Sn2PbS3 [P-3m1] by SevenNet-l3i5 (machine-learned potential) => atomic volume 25.6 Å³ per atom
wurtzite CdSe [P63mc] by DFT (PBE) => atomic volume 30.2 Å³ per atom; vs measured: volume = 28.05 Å³/atom (diffraction)
In₂HfWO₇ [No. 8] by DFT (PBEsol) => atomic volume 15.6 Å³ per atom
Ba₃ZrTi₂O₉ [No. 99], under 5 GPa by PET-OMat-S (machine-learned potential) => atomic volume 13.5 Å³ per atom
clausthalite (PbSe) by revPBE => atomic volume 30.7 Å³ per atom; vs measured: volume = 28.71 Å³/atom (diffraction)
CuInF₄ [No. 12], biaxially strained by -0.8% in the (001) plane by DFT (LDA) => atomic volume 12.9 Å³ per atom
CdZn₄S₃Se₂ [No. 160] by PET-MAD-S 1.6 (machine-learned potential) => atomic volume 21.9 Å³ per atom
Zr₄Ti₂NbN₇ [No. 166], biaxially strained by -0.5% in the (0001) plane by DFT (PBE) => atomic volume 11.2 Å³ per atom
TiAg [Pm-3m] by DFT (PBE) => atomic volume 17.7 Å³ per atom; vs measured: TiAg (P4/mmm): volume = 17.17 Å³/atom (diffraction)
CuInSe2 [R3m], -1% uniaxial strain along [11-20] by PET-OMat-S (machine-learned potential) => atomic volume 25.2 Å³ per atom; vs measured: unstrained CuInSe2 (I-42d): volume = 24.29 Å³/atom (diffraction)
Pd₃Au₂InSn₂ [No. 25] by SevenNet-0 (machine-learned potential) => atomic volume 19.2 Å³ per atom
Ga₂CS [No. 160], -2% uniaxial strain parallel to [0001] by PET-OMat-S (machine-learned potential) => atomic volume 16.2 Å³ per atom